tetragonal HfFe2Be in I4/mmm, no. 139 was studied in r²SCAN, where its density equals 9.54 g/cc, its ΔE vs. competing phases equals 428 meV atom⁻¹, its cohesive energy (E_coh) equals 4.70 eV atom⁻¹ and its D(EF) equals 0.39 per eV per atom.
Within r²SCAN, marcasite iron ditelluride in Pnnm, no. 58 is found to have a mean atomic volume of 21.2 A^3/atom. Measurements on it find a volume of 21.44 Å³/atom (diffraction).
Y2NiMnO6 in P21/c was studied in GGA-PBE, where its density equals 5.86 g/cc, its ΔE vs. competing phases equals 15 meV atom⁻¹ and its cohesive energy (E_coh) equals 6.06 eV atom⁻¹.
monoclinic PaPt2Sn2 in P21/m, no. 11 was studied in r²SCAN, where its mean atomic volume equals 22.0 A^3/atom.
Within r2SCAN fit to orders, Monte Carlo, chalcopyrite copper iron disulfide (transition: Néel) is found to have a T_N (fit to magnetic configurations) of 865 K. In the lab, CuFeS2 (I-42d) shows a Néel temperature of 825 K (chalcopyrite).
hexagonal barium gallate in P6322, no. 182 was studied in r²SCAN, where its mean atomic volume equals 15.9 A^3/atom.
trigonal ordered Hf0.5Ti0.5Se2 in P-3m1, no. 164 was studied in r2SCAN+rVV10, where its mean atomic volume equals 23.7 A^3/atom.
MnH2P2O7 in C2/c was studied in r2SCAN+U, where its magnetic moment equals 0.00 Bohr magnetons per atom.
Within r2SCAN+rVV10, monoclinic LiOsO4 in C2/m, no. 12 is found to have a ΔEf of -1.35 eV atom⁻¹.
cubic Ag2FeO4 in Fd-3m, no. 227 was studied in r²SCAN, where its site magnetic moment (max.) equals 1.38 μB, its saturation magnetization equals 0.00 T and its energy by which FM order is favored over the best competing order equals -11 meV per magnetic atom.
Within r2SCAN0, layered antiperovskite Li7O2Br3 is found to have a calculated Eg (direct) of 7.56 eV, a density of 3.24 g/cc and a ΔE vs. competing phases of 25 meV atom⁻¹.
cubic perovskite SrFeO3 in Pm-3m was studied in r2SCAN+U, where its magnetic moment equals 0.80 Bohr magnetons per atom. Experiment gives SrFeO3 (Pm-3m) a saturation moment per atom of 0.7 μB (in a saturating field, 4 K, pulsed-field magnetization along [111]).
hexagonal CsMo3Se3 in P63/m, no. 176 was studied in HSE, where its magnetic moment equals 0.00 Bohr magnetons per atom.
orthorhombic LiIrIn4 in Cmme, no. 67 was studied in r²SCAN, where its mean atomic volume equals 21.7 A^3/atom.
trigonal CaBePCl in P-3m1, no. 164 was studied in r²SCAN, where its magnetic moment equals 0.00 Bohr magnetons per atom.
Within r²SCAN, GdPd3 in Pm-3m is found to have a density of 11.36 g/cc, a ΔE vs. competing phases of -159 meV atom⁻¹, a cohesive energy (E_coh) of 4.93 eV atom⁻¹ and a D(EF) of 0.26 per eV per atom.
Within HSE, NaYSe2 in P2/m is found to have a calculated Eg (direct) of 1.79 eV.
triclinic Hg2PtI6 in P-1, no. 2 was studied in optB86b-vdW, where its ΔEf equals -0.17 eV atom⁻¹.
hexagonal CsAgBr3 in P63/mmc, no. 194 was studied in r²SCAN, where its magnetic moment equals 0.00 Bohr magnetons per atom.
monoclinic cupric nitrate in P21/c, no. 14 was studied in r²SCAN, where its site magnetic moment (max.) equals 0.64 μB, its saturation magnetization equals 0.00 T and its energy by which FM order is favored over the best competing order equals -30 meV per magnetic atom.
Be11C4N2 in Pm was studied in r2SCAN+rVV10, where its density equals 2.44 g/cc and its cohesive energy (E_coh) equals 5.42 eV atom⁻¹.
monoclinic Cs2LuAlO4 in P21, no. 4 was studied in DD-r2SCANH with spin-orbit coupling, where its calculated band gap equals 6.81 eV.
monoclinic CoAlO(AsO4) in C2/c, no. 15 was studied in HSE, where its ΔEf equals -1.93 eV atom⁻¹.
Within r²SCAN, FeCoAl in P-3m1 is found to have a site magnetic moment (max.) of 2.86 μB and a saturation magnetization of 0.99 T.